When OTe$_{2}$Y$_{2}$ [P-6m2] is calculated with HSEsol, the calculated direct band gap is 1.517 eV.

We ran PET-OMAD-S (machine-learned potential) on B$_{3}$GaP$_{4}$ [P-43m] and found that its bulk modulus is 136 GPa.

We ran PBEsol on NaH [Fm-3m] (+1% biaxial strain in the (001) plane) (remark: without LO-TO splitting) and found that its ω$_{max}$(Γ) is 544 1/cm. In the lab, unstrained NaH (Fm-3m) shows a highest zone-centre phonon of 500.3 cm⁻¹ (powder, zone-centre TO phonon).

When LiBi [P4/mmm] (+1.6% uniaxial strain along [100]) is calculated with MACE-MPA-0 (machine-learned potential), the atomic volume is 24.2 Å3/atom.

We ran PET-OMat-S (machine-learned potential) on FeMnNi$_{2}$ [Imm2] and found that its heat of formation is -0.01 eV atom⁻¹.

We ran PBE on ordered Hf$_{0.5}$Ti$_{0.5}$O$_{2}$ [P2$_{1}$] ([100] axis strained uniaxially by +1%) (remark: doubtful) and found that its electron band mass is 4.34 mₑ.

When KO [P-62m] is calculated with PBE (remark: without LO-TO splitting), the ω$_{max}$(Γ) is 816 1/cm. In the lab, KO (Cmce) shows a highest zone-centre phonon of 762 cm⁻¹ (powder, Raman).

When ClRb [Pm-3m] (under biaxial strain of +1% in the (110) plane, other dimensions fixed) is calculated with PBEsol, the mean nearest-neighbour distance is 3.378 Å, the minimum distance from Rb to its nearest neighbors is 3.378 Å and the longest Rb bond length in the first coordination shell is 3.400 Å.

We ran PBEsol on Al$_{2}$InO$_{6}$Sc [P-3m1] (at 3 GPa) (remark: without LO-TO splitting) and found that its ω$_{max}$(Γ) is 791 1/cm.

We ran PBEsol on As$_{2}$Ga$_{4}$NSb [Pmm2] and found that its heat of formation is -0.08 eV atom⁻¹.

When In$_{3}$O$_{6}$Sc [R3] is calculated with HSEsol, the calculated band gap is 3.67 eV.

We ran PBE+D3(BJ) on VPt3Se8 [P2/m] and found that its heat of formation is -0.40 eV atom⁻¹.

When CdCu$_{4}$S$_{5}$ [R3m] is calculated with PET-OMAD-S (machine-learned potential), the atomic volume is 18.2 Å3/atom.

When rock-salt ScN [Fm-3m] (+1.2% biaxial strain in the (001) plane) is calculated with PW91, the energy difference ΔE with respect to the unstrained lattice is 4.179 meV/atom and the average of the two in-plane principal stresses (tension taken as positive) is 4.830 GPa.

We ran vdW-DF on Al$_{2}$NP [P3m1] and found that its lowest optical phonon frequency at Γ (imaginary shown as negative) is 152.7 1/cm.

We ran PBEsol on Ti2V2GeSi [P4mm] and found that its atomic volume is 14.4 Å3/atom.

We ran SevenNet-l3i5 (machine-learned potential) on N$_{2}$SnZn [P2$_{1}$/c] and found that its Θ$_{D}$ (elastic) is 386.9 K.

We ran PET-OMat-S (machine-learned potential) on BaO$_{6}$PbSn$_{2}$ [Amm2] (ε$_{biax}$ = +1.6% in the (001) plane) and found that its atomic volume is 14.8 Å3/atom.

We ran HSE06 on LaLuNbO$_{8}$Ta [P2] and found that its calculated band gap is 5.04 eV.

When O$_{2}$Si [Cc] (-4.5% [100] uniaxial strain, lateral dimensions fixed) is calculated with PBE+D3, the electron band mass is 0.71 mₑ. Measurements on O2Si (amorphous) find an electron mass of 0.5 m_e (film, tunnelling effective mass, thermally grown thin oxide, Fowler-Nordheim tunnelling).

We ran rSCAN on zinc-blende ZnSe [F-43m] (-2.25% biaxial strain in the (110) plane) and found that its energy difference ΔE with respect to the unstrained lattice is 9.141 meV/atom and its average of the two in-plane principal stresses (tension taken as positive) is -2.949 GPa.

When GeHfO$_{8}$SiTi [I-4m2] (at 20 GPa) is calculated with PBEsol, the change in cell volume is -8.278 %.

When AsGa [F-43m] (using the GaP cell parameters) is calculated with PBE, the bulk modulus is 107 GPa. Experimentally, unstrained AsGa (F-43m) has a bulk modulus of 74.8 GPa (single crystal, 300 K, from single-crystal elastic constants).

We ran GFN1-xTB (tight binding) on face-centered cubic Ir and found that its bulk modulus is 213 GPa. Experiment gives it a bulk modulus of 341 GPa (fcc, powder, 300 K, XRD in diamond-anvil cell).

We ran rSCAN on CdCoF$_{4}$ [Cmmm] (magnetic moments reversed on every other (010) plane) and found that its max. atomic spin moment m$_{s}$ is 2.760 μ_B.

We ran PBEsol on CdNaP [P6$_{3}$mc] and found that its atomic volume is 25.0 Å3/atom.

We ran GW (G0W0 from PBE) on tetragonal BaO$_{3}$Ti (under biaxial strain of +1.5% in the (001) plane, other dimensions fixed) and found that its calculated direct band gap is 3.797 eV. Experiment gives unstrained BaO3Ti (tetragonal, P4mm) a smallest direct gap of 3.13 eV (single crystal, 298 K, from k^2 extrapolation, optical absorption edge).

We ran rev-vdW-DF2 on ScGe2InTe5 [P3m1] and found that its mass density is 5.998 g/cc, its mean nearest-neighbour distance is 2.915 Å, its lattice parameter a is 4.211 Å, its cell parameter along the c axis is 17.00 Å and its mean bond length between the In site and its 6 nearest neighbours is 3.040 Å.

When BiNaO$_{6}$Zr$_{2}$ [P4mm] is calculated with SevenNet-0 (machine-learned potential), the atomic volume is 15.0 Å3/atom.

We ran MEAM (force field) on Mn2FeCo [P4mm] (+0.75% biaxial strain in the (110) plane) and found that its energy difference ΔE with respect to the unstrained lattice is 1.245 meV/atom and its average of the two in-plane principal stresses (tension taken as positive) is 2.212 GPa.

We ran PBEsol on HfN$_{2}$Ta [P4/mmm] and found that its mass density is 14.70 g/cc, its mean nearest-neighbour distance is 2.219 Å, its lattice parameter a is 3.138 Å, its cell parameter along the c axis is 4.445 Å and its mean bond length between the Ta site and its 6 nearest neighbours is 2.220 Å.

When As$_{3}$GaIn$_{3}$P [Pmm2] is calculated with PET-OMAD-S (machine-learned potential), the atomic volume is 26.1 Å3/atom.